Calculated properties

* zinc-blende gallium phosphide [F-43m, no. 216]: DFT (LDA) V/N 20 Å^3/atom; vs experiment: volume = 20.24 Å³/atom (diffraction)
* MoTe<sub>4</sub>W, 2D form: DFT-PBEsol VBM depth below vacuum 4.8 eV
* C<sub>4</sub>GeSi<sub>3</sub> [P3m1, no. 156], pressurized to 20 GPa: GFN1-xTB (tight binding) V/N 11 Å^3/atom
* TiNbCo6 [P4/mmm], +2% uniaxial strain along [001]: PW91 D(E) averaged from about 0.2 eV below to about 0.2 eV above E<sub>F</sub> 1.044 states/eV per atom
* ScZrPt4 [F-43m]: DFT-PBEsol D(E) averaged from about 0.2 eV below to about 0.2 eV above E<sub>F</sub> 0.696 states/eV per atom
* α-tin: SCAN (remark: without LO-TO splitting) top zone-centre optical mode 183 1/cm; vs experiment: Sn (diamond cubic (alpha-Sn), Fd-3m): highest zone-centre phonon = 198 cm⁻¹ (film, 300 K, Raman spectroscopy)
* CoGaW<sub>2</sub> [Fm-3m, no. 225]: DFT-PBE (remark: doubtful) net magnetic moment μ 0.3 μ_B/atom
* GeHf<sub>2</sub>Si [Pmmm, no. 47], lattice parameters set to Ti<sub>2</sub>SiGe values: DFT-r2SCAN (remark: doubtful) average band velocity magnitude at E<sub>F</sub> 6.021 10⁵ m/s